Simulation summary

BiSbSeTe2 (space group C2/m), 2D form, 1L by PBEsol+D3(BJ) -> calculated direct band gap 1.106 eV
PbSi7 (space group R3m), (11-20) surface, 3.9 Å film by GGA-PBEsol -> mean nearest-neighbor separation 2.382 Å, z_max − z_min of the slab's atomic positions 2.965 Å, minimum atomic pair distance r_min 2.283 Å
SnPt2S2Se4 (space group C2) by rev-vdW-DF2 -> formation energy -0.42 eV/atom
C15 Al2Sc (space group Fd-3m), neutral Al on the Sc site, 24-atom supercell by GGA-PBEsol -> mean outward relaxation of the nearest neighbours around the defect 0.008 Å, largest atomic shift in the host crystal 0.107 Å
InCl, 2D form by GGA-PBE -> IP 5.25 eV
Ta2O5 (space group Pbam), neutral O vacancy (site 3 of 3), 28-atom supercell by PBE0@PBE -> calculated maximum gap around the Fermi energy 3.041 eV, calculated electronic gap between occupied and empty levels 2.670 eV; vs experimental value: Ta2O5 (phase not stated): band gap 4.0 eV (n-type)
hexagonal-diamond Ge(11-20) (space group P6_3/mmc), 10.0 Å film with H-terminated surfaces by PBE+rVV10L -> IP 4.48 eV
SnSi2Ge3 (space group Cm), Al atom occupying a Si lattice site (site 2 of 3), 25% Al doping by GGA-PBE -> calculated maximum gap around the Fermi energy 0.345 eV, calculated electronic gap between occupied and empty levels 0.000 eV
Janus SnSSe (space group P3m1) by HSE06@PBE -> calculated direct band gap 2.004 eV
MnFe (space group Pm-3m) by DFT-LDA -> average volume per atom 10.3 Å³ per atom
NiPdGe2, thin (100)-oriented layer, thickness t ≈ 9 Å (ordered-cell indices) by GGA-PBEsol -> DOS within ~0.2 eV of E_F 0.490 states/eV per atom
Zr2CN (space group P4/mmm), O atom occupying a C lattice site, substitution level 1/8 by GGA-PBEsol -> DOS within ~0.4 eV of E_F 0.272 states/eV per atom
TiLa2MgO6(010) (space group P2_1/c), 8.4 Å thick film by DFT-LDA -> CBM depth below vacuum 3.18 eV
CuCo(11-20) (space group P-6m2), 5.0 Å thick film by GGA-PBE -> surface formation energy 1.91 J m⁻²
wurtzite AlN (space group P63mc), neutral N interstitial, 48-atom cell by r²SCAN -> net magnetic moment of the simulation cell (spin only) 1 μ_B, highest spin moment of any atom 0.299 μ_B
β-TaNO (space group P21/c) by GGA-PBE -> cell parameter a 5.010 Å, cell parameter along the b axis 5.068 Å, c 5.224 Å, volumetric mass density 10.72 g/cc, mean nearest-neighbor separation 2.039 Å, β angle of the conventional unit cell 99.78 degrees; vs experimental value: a = 4.967, b = 5.035, c = 5.183 Å (baddeleyite (monoclinic), 300 K, powder XRD, on the paper's own axes)
SnC (space group Pnnm) by GGA-PBEsol -> cell parameter a 5.867 Å, cell parameter along the b axis 6.253 Å, c 3.534 Å
SnGe9Si2 (space group P3m1), neutral Sn on the Si site (site 1 of 2), 36-atom simulation cell, with respect to the elemental phases by GGA-PBEsol -> defect formation energy 0.00 eV
CdMgSTe(11-20) (space group R3m), 4.3 Å thick film by RPBE+D3 -> calculated bandgap energy 2.67 eV
B2 AlRu by PW91 -> DOS within ~0.2 eV of E_F 0.776 states/eV per atom, Fermi-surface average of v_F 5.643 10⁵ m/s
Rh4CdZnO8 (space group F-43m) by SevenNet-l3i5 (machine-learned potential) -> average volume per atom 12.2 Å³ per atom
Nb2CN(11-20) (space group R-3m), 6.3 Å thick film by r²SCAN -> surface formation energy 2.85 J m⁻²
HfZr3CN3 (space group R3m) by r²SCAN -> cell parameter a 3.252 Å, c 31.95 Å
Ni2Sr2SiGe (space group Pmm2), neutral Ni vacancy (next to 1 Ge and 2 Si), 24-atom supercell by GGA-PBEsol -> DOS within ~0.4 eV of E_F 0.781 states/eV per atom